CaPd2Al3 (P6/mmm): calculated and measured properties

Volume. In the lab it is 17.88 Å³/atom (293 K, diffraction). Calculations give 18.23 Å³/atom with DFT (PBE) and 17.87 Å³/atom with DFT (r2SCAN).